{"compound": "PdSeS", "space_group": "No. 14", "method": "DFT (PBEsol)", "lattice constant a [Å]": 5.676}
{"compound": "CrB-type CaSi", "space_group": "Cmcm", "experiment": "formation enthalpy = -99.2 kJ/mol, or -0.514 eV per atom (give or take 0.023, at 298 K, from vapour pressures by Knudsen effusion)", "method": "PBE+rVV10L", "remark": "doubtful: it includes the strain energy of another functional's geometry", "formation energy [eV per atom]": -0.56}
{"compound": "IrCuAl2", "space_group": "No. 67", "system": "(110) surface plane, film 8.7 angstroms in thickness", "method": "DFT (PBE)", "mean distance to the nearest neighbour [Å]": 2.529, "distance between the film's outermost nuclei [Å]": 6.812, "shortest distance between two atoms [Å]": 2.473}
{"compound": "Zr2N2S", "space_group": "P63/mmc", "system": "Cl substituting for S, 1 in 6", "method": "DFT (PBEsol)", "substitution energy [eV]": 0.39}
{"compound": "wurtzite InSb", "space_group": "No. 186", "experiment": "InSb (F-43m): formation enthalpy = -31.13 kJ/mol (298 K)", "method": "DFT (PBE)", "remark": "doubtful: it includes the strain energy of another functional's geometry", "formation energy [eV per atom]": -0.10}
{"compound": "InGaMgO4", "space_group": "No. 160", "system": "(11-20) surface plane, film 6.6 angstroms in thickness", "method": "DFT (LDA)", "surface energy [J/m²]": 1.39}
{"compound": "TiSe", "space_group": "No. 62", "system": "(001) surface plane, film 12.3 angstroms in thickness", "method": "DFT (PBEsol)", "work function [eV]": 4.04}
{"compound": "AuIn2Sn2", "space_group": "No. 12", "system": "(001) surface plane, film 19.1 angstroms in thickness", "method": "DFT (PBE)", "work function [eV]": 3.96}
{"compound": "PbSnSTe", "space_group": "No. 160", "system": "(11-20) surface plane, film 8.8 angstroms in thickness", "method": "PBE0@PBE", "ionization potential [eV]": 5.20}
{"compound": "WGeSn", "space_group": "C2/m", "method": "DFT (PBEsol)", "density of states within about 0.2 eV of the Fermi level [states/eV per atom]": 0.345}
{"compound": "alpha-HgS", "experiment": "band gap = 2.1 eV (red HgS)", "method": "DFT (PBEsol)", "theoretical smallest direct gap [eV]": 1.065}
{"compound": "HfO2", "system": "(010)-oriented slab, thickness: approx. 8 Å", "method": "DFT (r2SCAN)", "ionization potential [eV]": 3.82}
{"compound": "MnNiAs2O6", "space_group": "R3m", "method": "PET-OMat-S (machine-learned potential)", "remark": "doubtful: the cell and its end members may not have kept one structure", "energy of mixing from MnAsO3 and NiAsO3 in the R3m structure [meV/atom]": -51.88}
{"compound": "Mn2CuSn", "space_group": "No. 40", "system": "(100) surface plane, film 4.3 angstroms in thickness", "method": "DFT (LDA)", "net magnetic moment [μB per atom]": 1.86}
{"compound": "SrAl2Si2", "space_group": "No. 164", "system": "neutral N in an interstitial position, 45-atom simulation cell, with respect to the elemental phases", "method": "DFT (PBE)", "formation energy [eV]": -0.07}
{"compound": "Sb2Se2Te", "space_group": "No. 160", "system": "freestanding sheet, 1 monolayer", "method": "rev-vdW-DF2", "theoretical band gap [eV]": 0.72}
{"compound": "VNbAs2Br2", "space_group": "No. 8", "system": "freestanding sheet, 1 monolayer", "method": "PBE+D3(BJ)", "density of states within about 0.2 eV of the Fermi level [states/eV per atom]": 0.703, "spin polarisation near the Fermi level [%]": -34.19, "largest spin moment on one atom [μB]": 0.771}
{"compound": "H2NiO2", "space_group": "No. 164", "system": "freestanding sheet, layer count 2", "method": "r2SCAN+rVV10", "electron affinity [eV]": 0.94}
{"compound": "SnGe2Si2", "space_group": "No. 8", "method": "DFT (PBEsol)", "volume [Å³ per atom]": 23.5}
{"compound": "ZrTiO4", "space_group": "No. 119", "system": "(100) surface plane, film 3.9 angstroms in thickness", "method": "DFT (PBE)", "electron affinity [eV]": 3.59}
{"compound": "TaVO5", "space_group": "No. 31", "system": "(100) surface plane, film 5.6 angstroms in thickness", "method": "HSEsol", "ionization potential [eV]": 7.52}
{"compound": "Cd2SSe", "space_group": "P3m1", "method": "HSE06@PBE", "theoretical band gap [eV]": 1.48}
{"compound": "BiF3", "space_group": "No. 62", "experiment": "formation enthalpy = -899.6 kJ/mol (solution calorimetry)", "method": "PET-MAD-S 1.6 (machine-learned potential)", "remark": "doubtful: it relaxed to a cell whose proportions differ from the given one's by over 8%", "formation energy [eV per atom]": -2.64}
{"compound": "AuCuSb", "space_group": "No. 25", "system": "neutral Sb self-interstitial, periodic cell with 24 atoms", "method": "DFT (PBE)", "density of states within about 0.4 eV of the Fermi level [states/eV per atom]": 0.338}